Calculated properties

According to r2SCAN, WZn7 (space group Fm-3m) has a crystal density of 9.347 g/cm^3, a mean NN distance of 2.721 angstrom, an a of 7.696 angstrom and an avg. NN distance at the W site (12 neighbors) of 2.721 angstrom. At the r2SCAN level, tetragonal AuGe2MgSr (space group I-4m2, No. 119) shows a crystal density of 6.955 g/cm^3, a mean NN distance of 2.746 angstrom and a mean bond length at the Ge site for 5-fold coordination of 2.657 angstrom. Measurements on unstrained Cr2Nb (Fd-3m) find a density of 7.7 g/cm³. According to r2SCAN, C15 Cr2Nb (biaxially strained by +1.5% in the (001) plane) has a crystal density of 7.849 g/cm^3, a mean NN distance of 2.566 angstrom, a distance from chromium to the closest atom in its first coordination shell of 2.437 angstrom, a longest Cr bond length in the first coordination shell of 2.481 angstrom and an out-of-plane strain ε⊥ for the (001) orientation of -2.127 %. At the r2SCAN level, monoclinic Au2HgS3SnTe (space group Cm, No. 8) shows a crystal density of 7.184 g/cm^3, a mean NN distance of 2.437 angstrom, an a of 8.801 angstrom, a lattice constant b of 8.116 angstrom, a cell length c of 7.402 angstrom and an interaxial angle β in the conventional cell of 125.0 deg. According to PBEsol, rhombohedral BIn4Sb5 (space group R3m, No. 160) has a crystal density of 5.735 g/cm^3, a mean NN distance of 2.656 angstrom, an a of 4.437 angstrom, a cell length c of 54.97 angstrom and an avg. NN distance at the B site (4 neighbors) of 2.543 angstrom. According to r2SCAN, monoclinic I2KO6Rb (space group Pm, No. 6) has a crystal density of 4.318 g/cm^3, a mean NN distance of 2.059 angstrom, an a of 4.487 angstrom, a lattice constant b of 6.335 angstrom, a cell length c of 6.418 angstrom and an interaxial angle β in the conventional cell of 90.82 deg. As measured, C2Y (I4/mmm) has a density of 4.58 g/cm³ (X-ray density). According to PBEsol, hexagonal C2Y (space group P6/mmm, No. 191) has a crystal density of 6.522 g/cm^3, a mean NN distance of 1.982 angstrom, an a of 2.917 angstrom, a cell length c of 3.902 angstrom and an avg. NN distance at the C site (3 neighbors) of 1.684 angstrom. According to r2SCAN, trigonal BeHg7SSe7 (space group P3m1, No. 156) has a crystal density of 7.525 g/cm^3, a mean NN distance of 2.563 angstrom, an a of 4.243 angstrom, a cell length c of 28.28 angstrom and an avg. NN distance at the Be site (4 neighbors) of 2.443 angstrom. At the r2SCAN level, rhombohedral RbSe2Y (space group R-3m, No. 166) shows a crystal density of 4.491 g/cm^3, a mean NN distance of 3.029 angstrom, an a of 4.225 angstrom, a cell length c of 23.85 angstrom and an avg. NN distance at the Y site (6 neighbors) of 2.894 angstrom. According to HSE06, rhombohedral Pb3S2Se2Zn (space group R3m, No. 160) has a crystal density of 7.236 g/cm^3, a mean NN distance of 2.767 angstrom, an a of 4.123 angstrom, a cell length c of 42.50 angstrom and an avg. NN distance at the Zn site (6 neighbors) of 2.791 angstrom. According to r2SCAN, trigonal O8SnSrV2 (space group P-3m1, No. 164) has a crystal density of 3.929 g/cm^3, a mean NN distance of 1.799 angstrom, an a of 5.565 angstrom, a cell length c of 6.874 angstrom and an avg. NN distance at the Sn site (6 neighbors) of 2.032 angstrom. At the r2SCAN level, rhombohedral Hg2Se4TeZn3 (space group R3m, No. 160) shows a crystal density of 6.552 g/cm^3, a mean NN distance of 2.524 angstrom, an a of 4.185 angstrom, a cell length c of 52.17 angstrom and an avg. NN distance at the Hg site (4 neighbors) of 2.708 angstrom. According to r2SCAN, orthorhombic STe2Zn3 (space group Cmc21, No. 36) has a crystal density of 5.300 g/cm^3, a mean NN distance of 2.447 angstrom, an a of 12.44 angstrom, a lattice constant b of 7.155 angstrom, a cell length c of 6.804 angstrom and an avg. NN distance at the Zn site (4 neighbors) of 2.548 angstrom. According to r2SCAN, monoclinic C3VW2 (space group Cm, No. 8) has a crystal density of 12.54 g/cm^3, a mean NN distance of 2.151 angstrom, an a of 7.477 angstrom, a lattice constant b of 2.892 angstrom, a cell length c of 5.712 angstrom and an interaxial angle β in the conventional cell of 102.8 deg. At the r2SCAN level, ScZrNi2 (space group Fm-3m) shows a crystal density of 6.588 g/cm^3, a mean NN distance of 2.748 angstrom, an a of 6.347 angstrom and an avg. NN distance at the Ni site (8 neighbors) of 2.748 angstrom. At the r2SCAN level, Mg4SnSe5 (space group Immm) shows a crystal density of 4.593 g/cm^3, a mean NN distance of 2.744 angstrom, an a of 3.926 angstrom, a lattice constant b of 5.674 angstrom, a cell length c of 19.83 angstrom and an avg. NN distance at the Se site (6 neighbors) of 2.808 angstrom. According to r2SCAN, tetragonal CaGeZn3 (space group P4mm, No. 99) has a crystal density of 5.532 g/cm^3, a mean NN distance of 2.638 angstrom, an a of 4.090 angstrom, a cell length c of 5.542 angstrom and a mean first-shell distance ⟨R⟩ for the Zn site of 2.708 angstrom. According to PBEsol, GaAl3As4 (space group I-42m) has a crystal density of 4.085 g/cm^3, a mean NN distance of 2.458 angstrom, an a of 5.678 angstrom, a cell length c of 11.36 angstrom and an avg. NN distance at the As site (4 neighbors) of 2.459 angstrom. When LaNiSi (I41md) is measured, a = 4.178, c = 14.066 Å (powder XRD). At the r2SCAN level, tetragonal LaNiSi (space group I41md, No. 109) shows a crystal density of 6.115 g/cm^3, a mean NN distance of 2.597 angstrom, an a of 4.192 angstrom, a cell length c of 13.95 angstrom and an avg. NN distance at the Ni site (3 neighbors) of 2.373 angstrom. At the HSE06 level, monoclinic Cd4Pb2SSe3Te2 (space group C2, No. 5) shows a crystal density of 5.684 g/cm^3, a mean NN distance of 2.707 angstrom, an a of 6.413 angstrom, a lattice constant b of 19.75 angstrom, a cell length c of 6.410 angstrom and an interaxial angle β in the conventional cell of 92.57 deg. According to HSE06, tetragonal AlCuSc4Te8 (space group P-42m, No. 111) has a crystal density of 4.292 g/cm^3, a mean NN distance of 2.670 angstrom, an a of 6.381 angstrom, a cell length c of 12.27 angstrom and an avg. NN distance at the Sc site (4 neighbors) of 2.798 angstrom. According to r2SCAN, rhombohedral CdCl6CsRbSn (space group R3, No. 146) has a crystal density of 3.534 g/cm^3, a mean NN distance of 2.814 angstrom, an a of 7.655 angstrom, a cell length c of 18.39 angstrom and an avg. NN distance at the Cs site (6 neighbors) of 3.663 angstrom. In experiments on CTa2 (hexagonal), the density is 15.1 g/cm³ (298 K). According to r2SCAN, trigonal CTa2 (space group P-31m, No. 162) has a crystal density of 15.01 g/cm^3, a mean NN distance of 2.179 angstrom, an a of 5.405 angstrom, a cell length c of 4.906 angstrom and an avg. NN distance at the Ta site (3 neighbors) of 2.182 angstrom. At the r2SCAN level, orthorhombic AlSe4W (space group Cmmm, No. 65) shows a crystal density of 6.485 g/cm^3, a mean NN distance of 2.480 angstrom, an a of 8.354 angstrom, a lattice constant b of 8.931 angstrom, a cell length c of 3.615 angstrom and an avg. NN distance at the Se site (3 neighbors) of 2.528 angstrom.